First-principles data

r2SCAN predicts that Ru3WB8 in Pmm2, no. 25 has a volume of 9.0 Å³/atom. In experiments on InI3 (R-3), the band gap is 2.01 eV (powder, diffuse reflectance). HSE06 predicts that indium triiodide in R-3, no. 148 has a calculated band gap of 2.48 eV. PBEsol predicts that Pd3HgCd2 in P4/mmm has a density of 12.39 g/cm³ and a states at Fermi level of 0.25 per eV per atom. r²SCAN+rVV10 gives AuNaK2O2 in Ibam, no. 72 a volume of 17.8 Å³/atom. PBEsol predicts that BiTaO4 in P-1 (temperature: 300) has a lattice thermal conductivity in its best direction at 300 K by the Boltzmann equation in PBEsol of 2.61 W/(m K), a mean lattice thermal conductivity with one isotope of each element at 300 K by the Boltzmann equation in PBEsol of 2.20 W/(m K), a share of the heat-carrying phonons' scattering that is by four-phonon collisions at 300 K by the Boltzmann equation in PBEsol of 10 % and a free path beyond which half of the heat is carried at 300 K by the Boltzmann equation in PBEsol of 11.4 nm. r²SCAN, of the electrons alone, at long wavelengths predicts that La2O2(SO4) in C2/c has a birefringence of 0.073 and a refractive index of 1.896. Experiment gives Ga2Ni4La3 (C2/m) a volume of 19.89 Å³/atom (diffraction). r2SCAN predicts that Ga2Ni4La3 in C2/m, no. 12 has a volume of 19.6 Å³/atom. r2SCAN predicts that BiNiLaH2 in P63/mmc, no. 194 has a formation energy of -0.61 eV/atom.